DFT results

[rev-vdW-DF2] RePt3S8 (C2/m): calculated band gap = 0.00 eV
[r2SCAN meta-GGA] Au2Pb (Fd-3m), -0.5% biaxial strain in the (001) plane: volume = 21.6 Å³ per atom [experimental value: unstrained Au2Pb (Fd-3m): volume = 20.75 Å³/atom (diffraction)]
[LAK] Ta-Mo compound Ta7Mo (R-3m), +3.6% uniaxial strain along [1-100]: density of states within about 0.2 eV of the Fermi level = 1.106 states/eV per atom
[r2SCAN+D3(BJ)] C9H5N (P-1), at 1 GPa: volume = 10.0 Å³ per atom [experimental value: C9H5N (P-1) at ambient pressure: volume = 11.57 Å³/atom (173 K, diffraction)]
[DFT (PBEsol)] TaW2SiGe (Pmc21), on the lattice of TaNb2SiGe: calculated band gap = 0.00 eV
[r2SCAN0] GaInCuAgSe4 (I-4), +2% biaxial strain in the (100) plane: calculated band gap = 1.89 eV
[rVV10] C6H16O14 (P-1), at 1 GPa: volume = 7.2 Å³ per atom [experimental value: C6H16O14 (P-1) at ambient pressure: volume = 7.50 Å³/atom (295 K, diffraction)]
[DFT (PBEsol)] lanthanum gadolinium selenide (La6GdSe8) (Fm-3m) (remark: doubtful): density of states within about 0.4 eV of the Fermi level = 0.833 states/eV per atom